First-principles data

* CoNiSi$_4$ [Pmmn]: MACE-MPA-0 (machine-learned potential) ΔH$_f$ -0.45 eV atom⁻¹
* ScVAs$_2$Br$_2$ [Pm], ultrathin sheet, 1 layer: PBE+D3(BJ) ΔH$_f$ -0.66 eV atom⁻¹
* NdLaBr4 [C2/m], sheet, 1 layer: PBE+D3(BJ) ΔH$_f$ -1.99 eV atom⁻¹
* Li3In2 [R-3m]: r2SCAN ΔH$_f$ -0.37 eV atom⁻¹; vs measured: formation enthalpy = -130.5 kJ/mol (298 K, solution calorimetry in liquid tin)
* ordered Si$_{0.5}$Ge$_{2.5}$N$_4$ [R$\bar{3}$m]: PBE+D3(BJ) (remark: doubtful: it includes the strain energy of another functional's geometry) ΔH$_f$ -0.32 eV atom⁻¹
* Rb$_3$NaMg$_4$F$_{12}$ [Im$\bar{3}$m]: SevenNet-0 (machine-learned potential) ΔH$_f$ -3.21 eV atom⁻¹
* Si6GeC3Sn2 [P1]: PBE (remark: doubtful: it includes the strain energy of another functional's geometry) ΔH$_f$ 0.42 eV atom⁻¹
* Pt4Te5S3, sheet: PBE ΔH$_f$ -0.33 eV atom⁻¹
* ordered Sn$_{0.5}$Ge$_{0.25}$Si$_{0.25}$ [R3m]: vdW-DF2 (remark: doubtful: it includes the strain energy of another functional's geometry) ΔH$_f$ 0.19 eV atom⁻¹
* NbWS4 [Cm]: PBE+D3(BJ) ΔH$_f$ -1.07 eV atom⁻¹
* ordered Mg$_{0.5}$Zn$_{0.5}$Cl$_2$ [Pc]: PBEsol ΔH$_f$ -1.48 eV atom⁻¹
* Ta$_2$Ag$_3$W$_3$ [R$\bar{3}$m]: LDA (remark: doubtful: it includes the strain energy of another functional's geometry) ΔH$_f$ 0.74 eV atom⁻¹
* WMo$_2$Se$_6$ [Cm]: PBE+D3(BJ) ΔH$_f$ -0.64 eV atom⁻¹
* Cs$_2$SnI$_6$ double perovskite: LDA ΔH$_f$ -1.31 eV atom⁻¹
* Ti$_2$AlGaO$_6$ [R3]: PBE (remark: doubtful: it includes the strain energy of another functional's geometry) ΔH$_f$ -2.51 eV atom⁻¹
* B-Ta2O5 [C2/c]: SevenNet-l3i5 (machine-learned potential) ΔH$_f$ -2.83 eV atom⁻¹; vs measured: Ta2O5 (phase not stated): formation enthalpy = -2090 kJ/mol, or -3.09 eV/atom (298 K)
* ordered Si$_{0.125}$Ge$_{0.875}$ [R3]: PET-OMAD-S (machine-learned potential) ΔH$_f$ 0.11 eV atom⁻¹
* InSbTe3 [Cc]: PET-OMat-S (machine-learned potential) ΔH$_f$ -0.14 eV atom⁻¹
* In$_2$Ga$_2$SSe$_3$ [P3m1]: PET-OMat-S+D3(BJ) (machine-learned potential) ΔH$_f$ -0.52 eV atom⁻¹
* In$_2$GaAs$_3$ [P3m1]: r2SCAN (remark: doubtful: it includes the strain energy of another functional's geometry) ΔH$_f$ -0.39 eV atom⁻¹
* ordered CdSe$_{0.5}$Te$_{0.5}$ [Pmn2$_1$]: PET-OMat-S (machine-learned potential) ΔH$_f$ -0.53 eV atom⁻¹
* Hf$_2$Sn$_3$S$_7$Se$_3$ [P3m1]: PBE+D3(BJ) ΔH$_f$ -0.92 eV atom⁻¹
* ordered Zr$_{0.25}$Ti$_{1.75}$N [Amm2]: r2SCAN ΔH$_f$ -1.43 eV atom⁻¹
* Hf6Co3NiSi6 [Cm]: LDA (remark: doubtful: it includes the strain energy of another functional's geometry) ΔH$_f$ -0.93 eV atom⁻¹